First-principles data

Ga<sub>2</sub>BN<sub>2</sub>P (Imm2, #44) was studied in PET-MAD-S 1.6 (machine-learned potential), where its volume equals 11.6 Å³/atom.
Within r²SCAN, Ba<sub>2</sub>Sr<sub>2</sub>RhAu (P-4m2, #115) is found to have a volume of 37.1 Å³/atom.
CsAg<sub>3</sub>Se<sub>2</sub> (C2/m, #12) was studied in CHGNet 0.3.0 (machine-learned potential), where its volume equals 27.5 Å³/atom. In experiments on it, the volume is 26.02 Å³/atom (diffraction).
Within GGA-PBEsol, Ti<sub>7</sub>Ni<sub>3</sub> (P6<sub>3</sub>mc, #186) is found to have a volume of 14.8 Å³/atom.
Within GGA-PBEsol, Ba2FeO2F2 (I4/mmm) is found to have a volume of 15.7 Å³/atom.
ordered In<sub>0.25</sub>Al<sub>0.375</sub>Ga<sub>0.375</sub>Te<sub>0.5</sub>S<sub>0.5</sub> (Cm, #8) was studied in HSE06+D3, where its volume equals 27.4 Å³/atom.
NbCrB<sub>8</sub> (C2/m, #12) was studied in GGA-PBEsol, where its volume equals 8.2 Å³/atom.
Y<sub>3</sub>LuS<sub>4</sub>Te<sub>2</sub> (C2, #5) was studied in r²SCAN, where its volume equals 29.8 Å³/atom.
Within SevenNet-l3i5 (machine-learned potential), Nb4W5Mo (P4/mmm) is found to have a volume of 16.9 Å³/atom.
hexagonal ZrO (P-62m) was studied in GGA-PBEsol, where its volume equals 12.6 Å³/atom. Experiment gives ZrO (Fm-3m) a volume of 12.33 Å³/atom (diffraction).
SrCuInSe<sub>3</sub> (P2<sub>1</sub>/m, #11) was studied in r²SCAN, where its volume equals 24.7 Å³/atom.
Within r²SCAN, LaPd (P2<sub>1</sub>/m, #11) is found to have a volume of 25.6 Å³/atom.
ordered Sb<sub>2</sub>Se<sub>1.5</sub>Te<sub>1.5</sub> (Immm, #71) was studied in SevenNet-l3i5 (machine-learned potential), where its volume equals 29.5 Å³/atom.
Cr3Si-type Ti<sub>3</sub>Pt was studied in GGA-PBEsol, where its volume equals 15.5 Å³/atom. When it is measured, the volume is 15.91 Å³/atom (diffraction).
Within rVV10, iridium(III) bromide (C2/m, #12) is found to have a volume of 27.0 Å³/atom. As measured, IrBr3 (C2/m) has a volume of 25.96 Å³/atom (diffraction).
LaZn2In (Pmma) was studied in SevenNet-0 (machine-learned potential), where its volume equals 22.6 Å³/atom.
Na<sub>2</sub>Li<sub>2</sub>ZrSO<sub>3</sub> (Cm, #8) was studied in r²SCAN, where its volume equals 13.4 Å³/atom.
YCo<sub>4</sub>Sn<sub>6</sub> (I-42m, #121) was studied in MACE-MPA-0 (machine-learned potential), where its volume equals 19.0 Å³/atom.
Mg2BrI3 (Pm) was studied in PET-MAD-S 1.6+D3(BJ) (machine-learned potential), where its volume equals 32.2 Å³/atom.
Within GGA-PBEsol, Fe<sub>2</sub>CoNiPt<sub>2</sub> (Amm2, #38) is found to have a volume of 12.5 Å³/atom.
Within GFN1-xTB (tight binding), W<sub>3</sub>Se<sub>5</sub>S (Cm, #8) (remark: doubtful: it relaxed to a cell whose proportions differ from the given one's by over 8%) is found to have a volume of 18.4 Å³/atom.
Within HSE12, ScTiPd3Au4 (Cm) is found to have a volume of 16.4 Å³/atom.
MgCd<sub>2</sub>Zn<sub>3</sub>S<sub>6</sub> (P31m, #157) was studied in r²SCAN, where its volume equals 21.9 Å³/atom.
Within SG4, Pb2AlBiO6 (Fm-3m) is found to have a volume of 12.7 Å³/atom.
Within HSE, Ba<sub>3</sub>In<sub>2</sub>As<sub>4</sub> (C2/m, #12) is found to have a volume of 31.8 Å³/atom.
Within GGA-PBEsol, KRh<sub>2</sub>As<sub>2</sub> (I4/mmm, #139) is found to have a volume of 20.8 Å³/atom.
SrAlGaS<sub>4</sub> (I222, #23) was studied in HSE12, where its volume equals 23.6 Å³/atom.
Within GGA-PBEsol, CaCuO<sub>2</sub> (Cmmm, #65) is found to have a volume of 11.8 Å³/atom.
Within GGA-PBEsol, BaMnN<sub>3</sub> (Cmcm, #63) is found to have a volume of 14.3 Å³/atom.
Be4SeO7 (R3) was studied in r²SCAN, where its volume equals 8.5 Å³/atom.
Within r²SCAN, Ag<sub>6</sub>SnBi (P4/mmm, #123) is found to have a volume of 19.6 Å³/atom.
ZrPtPd<sub>4</sub> (F-43m, #216) was studied in HSE, where its volume equals 16.1 Å³/atom.